1. TiS in P63/mmc: PET-OMAD-S (machine-learned potential) volume 14 Å³ per atom [lab value: volume = 15.18 Å³/atom (diffraction)]
2. orthorhombic Ga3AlSb4 in Amm2, orthorhombic, -1% uniaxial strain along [010]: LDA volume 28 Å³ per atom
3. monoclinic Co2Ni5Al7 in P2/m, monoclinic, +2.4% biaxial strain in the (010) plane: MEAM (force field) volume 12 Å³ per atom
4. trigonal Cd2ZnS2Se in P3m1, trigonal, +3.6% uniaxial strain along [11-20]: SevenNet-0 (machine-learned potential) volume 26 Å³ per atom
5. tetragonal Ag2PbGeSe4 in I-4, tetragonal: PET-MAD-S 1.6 (machine-learned potential) volume 29 Å³ per atom
6. hexagonal RuNb2N3 in P-62m, hexagonal: PBEsol volume 10 Å³ per atom
7. orthorhombic BaSrAl8 in Cmmm, orthorhombic, -1.6% uniaxial strain along [100]: SevenNet-0 (machine-learned potential) volume 23 Å³ per atom
8. tetragonal Cs2Cu2TiSe4 in P4_2/mcm, tetragonal, at 2 GPa: PBEsol volume 25 Å³ per atom [lab value: Cs2Cu2TiSe4 (P42/mcm) at ambient pressure: volume = 27.08 Å³/atom (153 K, diffraction)]
9. trigonal Al3P2As in P3m1, trigonal: PBE volume 22 Å³ per atom
10. orthorhombic GeSi3 in Cmcm, orthorhombic: PBEsol volume 21 Å³ per atom
11. cubic ferrous selenide in Fm-3m, cubic: rev-vdW-DF2 (remark: not the ground state) volume 16 Å³ per atom [lab value: FeSe (P4/nmm): volume = 19.68 Å³/atom (293 K, diffraction)]
12. Zr2InS3 in P-3m1, at 1.5 GPa: MACE-MPA-0 (machine-learned potential) volume 21 Å³ per atom
13. w-BN in P63mc: optB88-vdW volume 6 Å³ per atom [lab value: BN (F-43m): volume = 5.91 Å³/atom (diffraction)]
14. Pb2HfRuO6 in P4mm: MACE-MPA-0 (machine-learned potential) volume 14 Å³ per atom
15. cubic WRu2Al in Fm-3m, cubic: PBEsol volume 14 Å³ per atom
16. orthorhombic Tl2InI3 in Cmmm, orthorhombic: PBEsol volume 35 Å³ per atom
17. Ho2Gd3Sn3 in P63/mcm: PBE+U volume 29 Å³ per atom
18. PtPd2Ni3Si3 in Amm2: PBE volume 13 Å³ per atom
19. orthorhombic PbSi2C3 in Imm2, orthorhombic: PET-MAD-S 1.6+D3(BJ) (machine-learned potential) volume 12 Å³ per atom
20. trigonal MgMn2SbBi in P3m1, trigonal: LDA volume 19 Å³ per atom
21. orthorhombic Mo2Ru5Co in Amm2, orthorhombic, -1% biaxial strain in the (010) plane: PBE volume 14 Å³ per atom
22. monoclinic Ge5S2Se3 in C2/m, monoclinic: MACE-MPA-0 (machine-learned potential) volume 22 Å³ per atom
23. SrPbHf2O6 in P4/mmm: PBEsol volume 14 Å³ per atom
24. orthorhombic Re2AlB2 in Cmmm, orthorhombic: PBEsol volume 11 Å³ per atom